Simulation summary

At the HSEsol level, BaPtCuZn in R3m, No. 160 shows a theoretical energy band gap of 0.00 eV.
According to DD-r2SCANH, h-BN in P6$_{3}$/mmc, No. 194 (relaxed from P63/mmc) has a theoretical smallest direct gap of 7.001 eV. Experimentally, BN (hexagonal (layered), P63/mmc) has a smallest direct gap of 6.42 eV (film, 300 K, photocurrent excitation spectroscopy).
According to DFT-r2SCAN, In4PAs2Sb in P-4m2 has a mass density of 5.389 g/cm^3, a mean nearest-neighbor separation of 2.649 Å, a cell parameter a of 4.365 Å, a lattice constant c of 12.32 Å and a mean distance between the indium site and the 4 closest atoms of 2.673 Å.
At the PET-OMAD-S (machine-learned potential) level, AlGa$_{2}$P$_{2}$Sb in Cm, No. 8 ((100)-plane biaxial strain: +2%) shows a strain energy of 8.024 meV/atom and a ⟨σ$_{∥}$⟩ (tension positive) of 2.739 GPa.
At the DFT-r2SCAN level, Pb$_{2}$CdSn$_{2}$S$_{5}$ in R-3m, No. 166 (+1.5% (0001) biaxial strain, out-of-plane dimension fixed) (remark: without LO-TO splitting) shows a highest phonon wavenumber at q = 0 (without LO–TO splitting) of 234 cm^-1.
According to MS-PBEl, NbVN2 in P3m1 has a D(E) averaged from about 0.2 eV below to about 0.2 eV above E$_{F}$ of 0.427 states/eV per atom and a ⟨v$_{F}$⟩ of 2.872 10⁵ m/s.
At the WC+SOC level, ScGa$_{2}$ in P6/mmm, No. 191 shows a D(E) averaged from about 0.2 eV below to about 0.2 eV above E$_{F}$ of 0.406 states/eV per atom and a ⟨v$_{F}$⟩ of 5.594 10⁵ m/s.
At the r2SCANh level, Ag$_{2}$CdSnSTe$_{3}$ in Cm, No. 8 (uniaxial [010] strain of -3%, laterally clamped) shows a theoretical smallest direct gap of 0.767 eV.
According to DFT-r2SCAN, In2Pd3Zn in P4/mmm has a D(E) averaged from about 0.2 eV below to about 0.2 eV above E$_{F}$ of 0.331 states/eV per atom, a Drude plasma energy ħω_p averaged over directions of 7.104 eV, an unscreened plasma energy in the basal plane of 7.331 eV, a ħω_p,c of 6.626 eV, a bulk resistivity × MFP, directional mean of 9.890 10⁻¹⁶ Ω m² and a basal-plane resistivity scaling figure of merit (ρ$_{0λ}$) of 9.028 10⁻¹⁶ Ω m².
At the TM level, Pb$_{4}$HgTeSe$_{4}$ in I4/m, No. 87 (remark: doubtful: it includes the strain energy of another functional's geometry) shows a heat of formation of -0.41 eV atom⁻¹.
At the DFT-r2SCAN level, CuSiAsS in R3m, No. 160 shows a heat of formation of -0.37 eV atom⁻¹.
According to GAM, SrO$_{2}$ in Cmcm, No. 63 (under uniaxial strain of -2% in the [100] direction) has a total (electronic + ionic) dielectric constant of 7.2.
According to PBEsol+SOC, GdYMn$_{2}$Fe$_{2}$Si$_{4}$ in C222, No. 21 has a net magnetic moment μ of 1.24 μB/atom.
At the optPBE-vdW level, Zr3Mo3C4 in C2 shows a V/N of 13.5 Å³/atom.
At the DFT-HSE06 level, Cd$_{2}$ScGe in P4/mmm, No. 123 shows a min. optical phonon freq. at Γ (imag. as negative) of 71.47 cm^-1.
According to PET-OMAD-S (machine-learned potential), WPt$_{3}$ in Pmmm, No. 47 (remark: without LO-TO splitting) has a highest phonon wavenumber at q = 0 (without LO–TO splitting) of 201 cm^-1.
According to PET-OMat-S (machine-learned potential), Ge5SiC2 in R3m has a V/N of 17.1 Å³/atom.
At the DFT-HSE06 level, Zn2GaPN4 in I-4 (+3% biaxial strain in the (001) plane) shows a cell parameter a of 4.613 Å, a lattice constant c of 8.180 Å, a mass density of 5.484 g/cm^3, a mean nearest-neighbor separation of 1.800 Å, a minimum distance from Ga to its nearest neighbors of 1.940 Å and a longest Ga bond length in the first coordination shell of 1.940 Å.
At the RPA@r2SCAN level, NbMoVCrC$_{2}$ in P4mm, No. 99 shows a heat of formation of -0.28 eV atom⁻¹.
At the PET-OMat-S (machine-learned potential) level, Cd4SbAsBr2 in I-4 (remark: without LO-TO splitting) shows a highest phonon wavenumber at q = 0 (without LO–TO splitting) of 219 cm^-1.
At the DFT-r2SCAN level, Ba$_{2}$Au$_{3}$Ga in Pmm2, No. 25 shows a B$_{0}$ of 49 GPa.
According to DFT-PBEsol, La$_{4}$Ga$_{2}$Al in R-3m, No. 166 has a heat of formation of -0.37 eV atom⁻¹.
At the DFT (LDA) level, PdSn$_{2}$ in Fm-3m, No. 225 (remark: without LO-TO splitting) shows a highest phonon wavenumber at q = 0 (without LO–TO splitting) of 145 cm^-1.
At the AM05 level, CuAl$_{3}$P$_{2}$Se$_{2}$ in P-4m2, No. 115 shows a theoretical energy band gap of 0.94 eV.
At the HISS level, Sn$_{7}$Se$_{4}$Te$_{3}$ in R3m, No. 160 shows a theoretical energy band gap of 0.00 eV.
According to PET-MAD-S 1.6 (machine-learned potential), TlGaCl$_{6}$ in R-3, No. 148 has a G$_{VRH}$ of 18.60 GPa, an E$_{Hill}$ of 47.12 GPa, an elastic constant C$_{11}$ of 53.80 GPa, an elastic constant C$_{12}$ of 17.70 GPa, an elastic constant C$_{13}$ of 23.39 GPa and an elastic constant C$_{33}$ of 71.27 GPa.
According to MACE-MPA-0 (machine-learned potential), Pd$_{3}$Rh in Pm-3m, No. 221 has a V/N of 15.1 Å³/atom.
At the DFT (LDA) level, Fe3S4 in Fd-3m (at 5 GPa) shows a net magnetic moment μ of 0.00 μB/atom.
At the DFT-r2SCAN level, TaPd$_{2}$ in Cmcm, No. 63 (remark: doubtful) shows a V/N of 15.8 Å³/atom. When TaPd2 (Immm) is measured, the volume is 15.36 Å³/atom (diffraction).
At the DFT-r2SCAN level, MoNi in Pmma, No. 51 (under +4.5% shear between [001] and [100]) shows a min. optical phonon freq. at Γ (imag. as negative) of 60.32 cm^-1.
According to DFT-HSE06, Nb$_{2}$GaC MAX phase in P6$_{3}$/mmc, No. 194 ((0001)-plane biaxial strain: -1.5%) has a D(E) averaged from about 0.2 eV below to about 0.2 eV above E$_{F}$ of 0.326 states/eV per atom, a strain energy of 6.900 meV/atom and a ⟨σ$_{∥}$⟩ (tension positive) of -5.463 GPa.
According to rigid-ion Morse (force field), Mg$_{6}$TiO$_{8}$ in Fm-3m, No. 225 (under uniaxial strain of -0.75% in the [001] direction) has a strain energy of 0.320 meV/atom and a uniaxial stress σ (positive in tension) of -1.336 GPa.